Compound  Space group  Case  Method  Remark  Result  measured
Mg2Li  P6_3/mmc, hexagonal  +1% uniaxial strain along [0001]  MEAM (force field)  -  energy difference ΔE with respect to the unstrained lattice 0.250 meV per atom; uniaxial stress σ (positive in tension) 0.347 GPa  -
SnCoNa2O4  C2/m, monoclinic  -2% biaxial strain in the (001) plane  DFT-PBE  -  magnetization M 0.38 μ_B/atom  -
SnSi2O6  C2, monoclinic  -  DFT-PBEsol  -  calculated minimum vertical band gap 3.526 eV  -
Hg2SbI  P3m1, trigonal  -  DFT-r2SCAN  -  density of electronic states g(E) within roughly 0.2 eV on either side of the Fermi level 0.343 states/eV per atom; average vF 7.312 10⁵ m/s  -
Li3Zn2Bi2  C2/m  -  PET-MAD-S 1.6 (machine-learned potential)  -  formation energy per atom -0.33 eV/atom  -
β-CsCl  -  -1% uniaxial strain along [111]  DFT-PBEsol  -  lowest zone-center optical phonon frequency (negative if imaginary) 97.90 cm⁻¹; orientationally averaged electronic relative permittivity εr,∞ 2.504; directionally averaged long-wavelength refractive index 1.582; Δn (ne − no) -0.003  unstrained CsCl (B1, Fm-3m): refractive index = 1.534 (at 589 nm, high-temperature form); unstrained CsCl (Pm-3m): electronic permittivity = 2.6 (square of refractive index)
RhSn  P63/mmc  -  DFT-r2SCAN  -  lowest zone-center optical phonon frequency (negative if imaginary) 142.3 cm⁻¹  -
4H-SiC  -  started as P63mc (form 1)  GFN1-xTB (tight binding)  -  E − E(P3m1) -468.4 meV per atom  -
ScAlN2  P-6m2  on the lattice of InAlN2  GW (G₀W₀@PBE)  -  calculated minimum vertical band gap 2.603 eV  -
AlN  -  -  MEAM (force field)  -  VRH shear modulus G 70.18 GPa; Hill Young's modulus EH 191.6 GPa; elastic modulus C11 328.1 GPa; elastic modulus C12 202.7 GPa; elastic modulus C13 176.5 GPa; elastic modulus C33 358.5 GPa  shear modulus = 137 GPa (ceramic, 298 K), Young's modulus = 310 GPa (ceramic, 99.8% pure), C11 = 410 GPa, C12 = 148.5 GPa (single crystal, ultrasonic pulse-echo), C13 = 99 GPa, C33 = 388.5 GPa (single crystal, ultrasonic pulse-echo)
A15 Nb3Si  Pm-3n  -  DFT-PBEsol  -  mass per unit volume 7.860 g/cc; average nearest-neighbor distance 2.605 Å; cell length a 5.061 Å; average nearest-neighbor distance at the 14-coordinate Nb site 2.941 Å  a = 5.12 Å (A15, metastable, made by explosive compression); Nb3Si (hexagonal): density = 7.8 g/cm³
GaSbBr6  -  2D sheet, +1.5% biaxial strain in its plane  PET-MAD-S 1.6 (machine-learned potential)  -  energy difference ΔE with respect to the unstrained lattice 1.906 meV per atom; average in-plane stress σ2D (+ tensile, − compressive) 0.394 N/m  -
ReScC2  P6_3/mmc, hexagonal  -  BLYP  -  V/N 11.2 A^3/atom  -
CuPt-ordered In0.5Ga0.5P  -  -  DFT-PBE  -  V/N 23.6 A^3/atom  -
Sb2TeSe  P3m1  -  rVV10  -  formation energy per atom -0.17 eV/atom  -
MnCoGa2  Fm-3m  -  DFT (LDA)  -  density of electronic states g(E) within roughly 0.2 eV on either side of the Fermi level 1.514 states/eV per atom; average vF 1.664 10⁵ m/s; spin polarization near EF -79.77 %; largest local magnetic moment (spin contribution) 1.185 μB  -
Sn3CuAu2  P-3m1, trigonal  -2% uniaxial strain along [1-100]  PET-OMat-S (machine-learned potential)  -  energy difference ΔE with respect to the unstrained lattice 1.550 meV per atom; uniaxial stress σ (positive in tension) -0.986 GPa  -
rocksalt AgBr  -  started as rocksalt  vdW-DF-C09  -  elastic modulus C11 101.9 GPa; elastic modulus C12 36.65 GPa; elastic modulus C44 -1.36 GPa  C11 = 56.2 GPa (rock salt, single crystal), C12 = 33 GPa (single crystal, 293 K, ultrasonic), C44 = 7.2 GPa (bromyrite, single crystal, 299 K)
TaLuO4  P-4m2, tetragonal  -  DFT-PBE  -  calculated band-gap energy 2.15 eV  -
FeI2  -  2D sheet, +2.4% biaxial strain in its plane  DFT-PBE  -  magnetization M 1.33 μ_B/atom  -
Ni2NCl  P-4m2  -  PET-OMat-S (machine-learned potential)  -  bulk modulus B0 78 GPa  -
Al2RhCo  P4/mmm, tetragonal  -  DFT-PBE  -  mass per unit volume 7.114 g/cc; average nearest-neighbor distance 2.517 Å; cell length a 2.939 Å; c-axis lattice parameter 5.831 Å; average nearest-neighbor distance at the 8-coordinate Rh site 2.583 Å  -
SiS2  Pa-3  -  PET-OMAD-S (machine-learned potential)  doubtful: it includes the strain energy of another functional's geometry  formation energy per atom -0.29 eV/atom  SiS2 (Ibam): formation enthalpy = -250 kJ/mol (298 K, thermochemical tables)
BiSb3Se2Te4  Pm  -  PET-MAD-S 1.6+D3(BJ) (machine-learned potential)  -  formation energy per atom -0.25 eV/atom  -
AlCu2Ag  R-3m, rhombohedral  -  DFT-r2SCAN  doubtful: it includes the strain energy of another functional's geometry  formation energy per atom -0.06 eV/atom  -
Cu4CsS3  P4/mmm, tetragonal  -  DFT-PBEsol  -  V/N 18.1 A^3/atom  -
LiBr  P63/mmc  -  PBE0  -  calculated minimum vertical band gap 6.747 eV  LiBr (NaCl structure, Fm-3m): band gap = 7.95 eV
BeCdSeTe  P3m1, trigonal  -  MACE-MPA-0+D3(BJ) (machine-learned potential)  -  formation energy per atom -0.27 eV/atom  -
Si3GeAs4SeO  P1  -  DFT-PBE  -  conduction-band effective mass 0.47 mₑ  -
beta-GaSe  P6_3/mmc, hexagonal  -  r2SCAN+D3(BJ)  -  lowest zone-center optical phonon frequency (negative if imaginary) 18.68 cm⁻¹  -
Sn3HfS8  P2/m, monoclinic  +0.5% biaxial strain in the (001) plane  PBE+D3(BJ)  -  cell length a 6.385 Å; lattice parameter b 3.663 Å; c-axis lattice parameter 11.56 Å; mass per unit volume 4.858 g/cc; average nearest-neighbor distance 2.569 Å; shortest Sn–neighbor distance in the first coordination shell 2.568 Å  -
TiSiC2  P6_3mc, hexagonal  -  DFT-r2SCAN  -  V/N 11.7 A^3/atom  -